Calculations on GeHfO₈Si₂ (Pmmm, No. 47) with SevenNet-0 (machine-learned potential) (remark: without LO-TO splitting) yield a highest phonon wavenumber at q = 0 (without LO–TO splitting) of 925 cm⁻¹. Calculations on CuPt-ordered GaAlAs2 (R3m) (-2.25% uniaxial strain along [0001]) with SevenNet-l3i5 (machine-learned potential) (remark: without LO-TO splitting) yield a highest phonon wavenumber at q = 0 (without LO–TO splitting) of 340 cm⁻¹. Calculations on rock-salt CV (Fm-3m, No. 225) (biaxially strained by +2% in the (001) plane, cell otherwise fixed) with rev-vdW-DF2 (remark: without LO-TO splitting) yield a highest phonon wavenumber at q = 0 (without LO–TO splitting) of 550 cm⁻¹. Calculations on AsBiO₄ (I-4, No. 82) (pressurized to 0.5 GPa) with SevenNet-0 (machine-learned potential) (remark: without LO-TO splitting) yield a highest phonon wavenumber at q = 0 (without LO–TO splitting) of 774 cm⁻¹. Calculations on wurtzite InSb with PET-OMat-S (machine-learned potential) (remark: without LO-TO splitting) yield a highest phonon wavenumber at q = 0 (without LO–TO splitting) of 163 cm⁻¹. As measured, InSb (zinc blende, F-43m) has a highest zone-centre phonon of 180 cm⁻¹ (Raman spectroscopy). With GGA-PBEsol, we obtain for SnSe2 (I-42d) (on the lattice of SnS2) (remark: without LO-TO splitting) a highest phonon wavenumber at q = 0 (without LO–TO splitting) of 250 cm⁻¹. Calculations on ordered HgSe₀.₅Te₀.₅ (P-4m2, No. 115) (under uniaxial strain of -4.5% in the [001] direction) with Stillinger-Weber (force field) (remark: without LO-TO splitting) yield a highest phonon wavenumber at q = 0 (without LO–TO splitting) of 205 cm⁻¹. Calculations on ordered Cd₀.₅Hg₀.₅S (P-4m2, No. 115) (applied [110]–[001] shear of +4.5%) with CHGNet 0.3.0+D3(BJ) (machine-learned potential) (remark: without LO-TO splitting) yield a highest phonon wavenumber at q = 0 (without LO–TO splitting) of 287 cm⁻¹. With vdW-DF-cx, we obtain for a freestanding sheet of Se₂Ti (ε_biax = +1.5% in plane) (remark: without LO-TO splitting) a highest phonon wavenumber at q = 0 (without LO–TO splitting) of 280 cm⁻¹. With AM05, we obtain for hexagonal CW (remark: without LO-TO splitting) a highest phonon wavenumber at q = 0 (without LO–TO splitting) of 631 cm⁻¹. With GGA-PBEsol, we obtain for cubic O₃SrTi (Pm-3m, No. 221) (under uniaxial strain of +2.4% in the [110] direction) (remark: without LO-TO splitting) a highest phonon wavenumber at q = 0 (without LO–TO splitting) of 534 cm⁻¹. In experiments on unstrained O3SrTi (cubic perovskite, Pm-3m), the highest zone-centre phonon is 546 cm⁻¹ (earlier experimental reports). Calculations on a freestanding sheet of GaSe with PET-MAD-S 1.6 (machine-learned potential) (remark: without LO-TO splitting) yield a highest phonon wavenumber at q = 0 (without LO–TO splitting) of 300 cm⁻¹.